compound & space group & case & experimental value & method & remark & result \\
\hline
Be2Zn4S2TeSe3 & C2 & - & - & DFT (LDA) & - & calculated minimum vertical band gap 1.554 eV \\
Al2PAs & P-4m2 & -2.4% uniaxial strain along [001] & - & DFT (r2SCAN) & - & calculated minimum vertical band gap 1.625 eV \\
NiAs-type magnesium telluride & - & +3% biaxial strain parallel to (11-20) & unstrained MgTe (F-43m): band gap 3.6 eV & hybrid DFT (HSE06) & - & calculated minimum vertical band gap 2.435 eV \\
orthorhombic Cd2Mg2SeTe3 & #25 & - & - & hybrid DFT (HSE06) & - & calculated minimum vertical band gap 2.110 eV \\
triclinic BaPtSe6 & #2 & - & - & DFT (r2SCAN) & - & calculated minimum vertical band gap 1.168 eV \\
rhombohedral Mg2SSe & #166 & -1% biaxial strain parallel to (0001) & - & hybrid DFT (HSE06) & - & calculated minimum vertical band gap 3.730 eV; ΔE vs. the undeformed cell 2.073 meV per atom; direction-averaged in-plane stress σ_ip (positive for tension) -1.679 GPa \\
Ba2Sr2Ti2Te7Se & P1 & at 6 GPa & - & r2SCANh & - & calculated minimum vertical band gap 1.206 eV \\
Cs2PtF4Cl2 & I4/mmm & -1% uniaxial strain along [001] & - & MN12-SX & - & calculated minimum vertical band gap 3.805 eV \\
rhombohedral Sn2ZrSe6 & #148 & -3.6% biaxial strain parallel to (0001) & - & optB88-vdW & doubtful: the gap is so narrow that the bands may be crossed or inverted & calculated minimum vertical band gap 0.511 eV \\
trigonal RbPbIrH6 & #156 & - & - & DFT (LDA) & - & calculated minimum vertical band gap 2.161 eV \\
CdN6 & C2 & at 10 GPa & - & HLE17 & - & calculated minimum vertical band gap 2.095 eV \\
Rh2O3(II)-type diindium trioxide & - & +3% biaxial strain parallel to (010) & unstrained In2O3 (cubic bixbyite, Ia-3): band gap 2.7 eV (single crystal, photoemission) & hybrid DFT (HSE06) & - & calculated minimum vertical band gap 2.333 eV; ΔE vs. the undeformed cell 19.55 meV per atom; direction-averaged in-plane stress σ_ip (positive for tension) 8.141 GPa \\
orthorhombic magnesium carbodiimide & #62 & - & - & DD-RSH-CAM & - & calculated minimum vertical band gap 7.200 eV \\
rhombohedral YSc2AlN4 & #160 & - & - & RS-DDH & - & calculated minimum vertical band gap 2.245 eV \\
CN & Pnnm & +1.6% biaxial strain in the (010) plane & - & hybrid DFT (HSE06) & - & calculated minimum vertical band gap 5.637 eV \\
cubic LiCaCoH6 & #216 & -1% biaxial strain parallel to (110) & - & M11-L & - & calculated minimum vertical band gap 3.968 eV \\
tetragonal Ba4PbTe5 & #139 & - & - & hybrid DFT (HSE06) & - & calculated minimum vertical band gap 1.968 eV \\
ScTl2InCl6 & R3 & - & - & LC-ωPBE & - & calculated minimum vertical band gap 8.577 eV \\
Rb2PdF2Cl2 & Pmm2 & - & - & evGW@r2SCAN & - & calculated minimum vertical band gap 5.980 eV \\
trigonal LiInRuH6 & #149 & - & - & DFT (LDA) & - & calculated minimum vertical band gap 1.847 eV \\
rhombohedral InGa2AlSb4 & #160 & - & - & r2SCAN+D3(BJ)-ATM & - & calculated minimum vertical band gap 0.286 eV \\
triclinic InBrCl2 & #1 & - & - & r2SCAN+D3(BJ) & - & calculated minimum vertical band gap 3.681 eV \\
ZrSn2S4Se2 & P3m1 & +1.5% uniaxial strain along [11-20] & - & DD-RSH-CAM & - & calculated minimum vertical band gap 2.175 eV \\
wurtzite BeO & P63mc & +2% uniaxial strain along [11-20] & unstrained BeO (P63mc): band gap 10.6 eV & DFT (r2SCAN) & - & calculated minimum vertical band gap 8.354 eV \\
tetragonal Cs2K2OIBr & #107 & - & - & GW (G0W0@PBEsol) & - & calculated minimum vertical band gap 2.885 eV \\
rhombohedral Cd3ZnS2Se2 & #160 & - & - & DFT-PBEsol & - & calculated minimum vertical band gap 0.701 eV \\
hexagonal Al5C3N & #186 & +1% strain applied along the [11-20] axis & - & DFT-PBEsol & - & calculated minimum vertical band gap 1.479 eV \\
trigonal Ba2SrTe3 & #164 & - & - & r2SCAN0 & - & calculated minimum vertical band gap 3.790 eV \\
Ag3Au3H4F2 & Cm & - & - & hybrid DFT (HSE06) & - & calculated minimum vertical band gap 1.610 eV \\
rhombohedral LaGaSe2 & #166 & - & - & WC & - & calculated minimum vertical band gap 1.646 eV \\
tetragonal AgZnAsO4 & #82 & -0.75% biaxial strain parallel to (001) & - & HLE16 & - & calculated minimum vertical band gap 3.760 eV \\
triclinic PdSe2Br2Cl4 & #2 & under an applied pressure of 2 GPa & - & HSE06+D3 & doubtful: it relaxed to a cell whose proportions differ from the given one's by over 8% & calculated minimum vertical band gap 2.900 eV \\